Simulation summary

Q: What does HSE06 hybrid DFT give for Zn substituting for Al (site 3 of 4) in TiCo2Ni3Al4 (space group P4mm) (1 in 16)?
A: The near-Fermi-level density of states (DOS, window half-width ≈ 0.4 eV) is 0.393 states/eV per atom.

Q: What does optB86b-vdW give for Hf<sub>3</sub>Te<sub>2</sub> (hafnium telluride) (space group I4/mmm, #139)?
A: The near-Fermi-level density of states (DOS, window half-width ≈ 0.4 eV) is 0.612 states/eV per atom.

As measured, Sb2SeTe2 (R-3m) has a band gap of 0.34 eV (296 K, optical transmission).
Task: estimate the M08-SO result for tetradymite-type Sb<sub>2</sub>SeTe<sub>2</sub> (space group R-3m, #166).
Answer: theoretical max. energy gap near E<sub>F</sub> 2.291 eV and theoretical energy gap between occupied and unoccupied states 2.291 eV

Q: What does r2SCAN+SOC give for the Ga<sub>Sn</sub> defect in intermetallic Ag<sub>6</sub>InSn (space group P-6m2, #187) (1 of 6 replaced) (remark: doubtful: it includes the strain energy of another functional's geometry)?
A: The substitution energy is -0.03 eV.

Q: What does r2SCAN meta-GGA give for the S<sub>O</sub> defect (site 3 of 4) in Y<sub>5</sub>Ge<sub>2</sub>O<sub>12</sub> (space group C2/m, #12) (1 of 24 replaced)?
A: The substitution energy is 1.46 eV.

Q: What does BLYP give for the (110) surface of Ba2CdP2 (space group Cmc21) (12.9 Å film) (remark: doubtful: it includes the strain energy of another functional's geometry)?
A: The surface energy σ is 0.67 J/m2.

Task: estimate the r2SCAN meta-GGA result for intermetallic MnFe<sub>3</sub>Co (space group Cmmm, #65) (remark: doubtful; without LO-TO splitting).
Answer: highest optical phonon frequency at Γ 347 cm-1

Q: What does AM05 give for BaSrO<sub>2</sub> (barium strontium oxide) (space group Cmmm, #65) (remark: doubtful: the cell and its end members may not have kept one structure)?
A: The ΔE<sub>mix</sub> vs. P42/mnm BaO and P42/mnm SrO is 5.997 meV/atom.

In experiments on ZnAs2 (P21/c), the band gap is 1.05 eV (monoclinic, exciton optical spectroscopy).
Q: What does HSE06 hybrid DFT give for monoclinic ZnAs<sub>2</sub>?
A: The theoretical max. energy gap near E<sub>F</sub> is 0.964 eV and the theoretical energy gap between occupied and unoccupied states is 0.964 eV.

Experiment gives CaMn0.5Ta0.5O3 (alloy, orthorhombic perovskite, Pnma) a density of 5.811 g/cm³ (X-ray density).
Q: What does r2SCAN meta-GGA give for Ca<sub>2</sub>MnTaO<sub>6</sub> (calcium manganese tantalum oxide) (space group P2<sub>1</sub>/m, #11)?
A: The unit-cell edge length a is 5.459 angstrom, the lattice constant b is 7.640 angstrom, the c is 5.678 angstrom, the ρ is 5.792 g/cm³, the ⟨d<sub>NN</sub>⟩ is 2.038 angstrom and the lattice angle β of the conventional cell is 93.90 degrees.

Task: estimate the DFT (PBEsol) result for intermetallic MoNi<sub>2</sub>(0 0 1) (space group I4/mmm, #139) (16.1 Å thick).
Answer: vacuum work function 4.35 eV

Q: What does HSE06 hybrid DFT give for the neutral O<sub>i</sub> defect in intermetallic Ni<sub>6</sub>ZnAl<sub>8</sub> (space group R-3, #148) (60 atoms per supercell, pure elements as reference) (remark: doubtful: it includes the strain energy of another functional's geometry)?
A: The formation enthalpy is -1.80 eV.

Q: What does HSE03 give for Ta6Co12AsP11 (space group P31m)?
A: The near-Fermi-level density of states (DOS, window half-width ≈ 0.4 eV) is 0.397 states/eV per atom.

Q: What does DFT (PBEsol) give for intermetallic RhIn<sub>6</sub> (space group P4/mmm, #123)?
A: The near-Fermi-level density of states (DOS, window half-width ≈ 0.4 eV) is 0.475 states/eV per atom.

Q: What does r2SCAN meta-GGA give for the Fe<sub>Al</sub> defect (site 3 of 3) in In<sub>3</sub>Al<sub>3</sub>P<sub>5</sub>Sb (space group Pm, #6) (1 of 6 replaced) (remark: doubtful: the moment doesn't fit the electron count, so bands are partly filled on this k-mesh)?
A: The total spin moment m<sub>s</sub> of the cell is 4.331 Bohr magnetons and the largest on-site spin moment is 3.448 Bohr magnetons.

Task: estimate the PET-OMAD-S (machine-learned potential) result for CaSn<sub>2</sub>S<sub>3</sub> (calcium tin sulfide) (space group I4/mmm, #139).
Answer: bulk elastic modulus 58 GPa

Q: What does DFT (PBEsol) give for perovskite SrIrO<sub>3</sub>(1 0 0) (8.4 Å thick) (remark: doubtful: the cells may differ in a second way, such as a distortion that only some of them made, so their differences needn't come from the stated change)?
A: The surface energy σ is 1.28 J/m2.

Q: What does DFT (PBEsol) give for La2Al2Se (space group R-3m)?
A: The bulk elastic modulus is 69 GPa.

Task: estimate the MS0 result for intermetallic Co<sub>2</sub>Pd<sub>9</sub>Au (space group P4/mmm, #123).
Answer: near-Fermi-level density of states (DOS, window half-width ≈ 0.4 eV) 1.182 states/eV per atom, DOS spin polarization near E<sub>F</sub> -58.86 % and largest on-site spin moment 2.326 Bohr magnetons

Task: estimate the HSEsol result for Mg2Ag3In (space group Cmmm).
Answer: theoretical band gap E<sub>g</sub> 0.00 eV

Q: What does HSE06 hybrid DFT give for the Bi<sub>Pb</sub> defect in PbTe<sub>3</sub> (lead telluride) (space group P4/nmm, #129) (1 of 8 replaced)?
A: The substitution energy is 0.10 eV.

Task: estimate the r2SCAN+rVV10 result for the neutral P<sub>i</sub> defect in GaAl<sub>6</sub>PAs<sub>6</sub> (space group R3m, #160) (42 atoms per supercell) (remark: doubtful: the moment doesn't fit the electron count, so bands are partly filled on this k-mesh).
Answer: total spin moment m<sub>s</sub> of the cell 0.876 Bohr magnetons and largest on-site spin moment 0.248 Bohr magnetons

Q: What does DFT (PBEsol) give for the neutral Na<sub>La</sub> defect (site 1 of 2) in NaLa<sub>2</sub>TaO<sub>6</sub> (sodium lanthanum tantalum oxide) (space group R3, #146) (30 atoms per supercell) (remark: doubtful: the cell, or its vacuum, may be too small for this result)?
A: The theoretical max. energy gap near E<sub>F</sub> is 3.430 eV and the theoretical energy gap between occupied and unoccupied states is 0.272 eV.

Task: estimate the EAM (force field) result for intermetallic ZrTiCo<sub>2</sub>Ni<sub>12</sub> (space group I4/mmm, #139).
Answer: Debye temperature from elastic wave velocities 412.4 K

Q: What does r2SCAN meta-GGA give for Sr<sub>3</sub>SiS (space group Imma, #74)?
A: The theoretical band gap E<sub>g</sub> is 0.80 eV.

Q: What does vdW-DF give for RbScFeCl<sub>6</sub> (rubidium scandium iron chloride) (space group P312, #149) (remark: doubtful: it relaxed to a cell whose proportions differ from the given one's by over 8%)?
A: The largest on-site spin moment is 3.607 Bohr magnetons.

Q: What does r2SCAN0 give for the Pb<sub>In</sub> defect in InSn<sub>2</sub>Br<sub>5</sub> (indium tin bromide) (space group Fmmm, #69) (1 of 4 replaced) (remark: doubtful)?
A: The total spin moment m<sub>s</sub> of the cell is 1 Bohr magnetons.

Task: estimate the PBEsol+DMFT result for the Zn<sub>Mn</sub> defect (4-fold site) in Mn<sub>5</sub>NiS<sub>8</sub> (manganese nickel sulfide) (space group I-4m2, #119) (1 of 10 replaced).
Answer: long-time d-shell moment in the paramagnet (maximum over sites) 3.650 Bohr magnetons and maximum instantaneous local moment of a d shell 3.817 Bohr magnetons

Q: What does SOGGA give for the Ga<sub>Ta</sub> defect in rhombohedral Ba<sub>2</sub>BiTaO<sub>6</sub> (1 of 4 replaced) (remark: doubtful: it includes the strain energy of another functional's geometry)?
A: The substitution energy is 6.14 eV.

Q: What does DFT (PBEsol) give for Li<sub>2</sub>HgSiSe<sub>4</sub>(1 0 0) (space group I-42m, #121) (11.4 Å thick)?
A: The E<sub>vac</sub> − E<sub>CBM</sub> is 3.75 eV.

Task: estimate the r2SCAN+rVV10 result for the neutral Au<sub>In</sub> defect (site 2 of 2) in intermetallic Pd<sub>15</sub>AuIn<sub>4</sub> (space group P4/mmm, #123) (40 atoms per supercell).
Answer: near-Fermi-level density of states (DOS, window half-width ≈ 0.4 eV) 0.811 states/eV per atom

Task: estimate the r2SCAN meta-GGA result for MgZn<sub>4</sub>S<sub>3</sub>Te<sub>2</sub>(11-20) (space group R3m, #160) (6.0 Å thick).
Answer: E<sub>vac</sub> − E<sub>CBM</sub> 3.22 eV